Calculated properties

According to HSE06, B2NP (Pmn21) ([010] axis strained uniaxially by -2.25%) has a calculated lowest direct bandgap of 1.727 eV. According to HSE12, ordered Cd0.25Mg0.75Te (Pmm2) has an average volume per atom of 34 Å^3/atom. At the r2SCAN level, Cu4NaP3 (R-3m) shows a frequency of the lowest Γ-point optical mode (negative values denote imaginary frequencies) of 68.88 cm^-1. At the PET-OMAD-S (machine-learned potential) level, Y2AuGe (Amm2) (remark: without LO-TO splitting) shows a maximum zone-center phonon frequency (no LO-TO splitting) of 190 cm^-1. According to r2SCAN, MgCu2SiSe4 (Pmn21) (+4.5% shear strain between [010] and [100]) has a strain energy of 3.355 meV atom⁻¹ and a shear component of the stress tensor of 1.087 GPa. At the DD-r2SCANH level, Ag3KSe4Zr (P-43m) shows a calculated lowest direct bandgap of 3.448 eV. At the r2SCAN level, MoNiP2 (P63/mmc) shows an intrinsic resistivity at 300 K of 22 uOhm cm. Experiment gives ZnMoO4 (P2/c) an optical gap of 3.17 eV (at an unstated temperature, by optical absorption, on a powder of microcrystals). According to B1WC, ZnMoO4 (I41/a) (at 8 GPa) has a calculated lowest direct bandgap of 2.954 eV.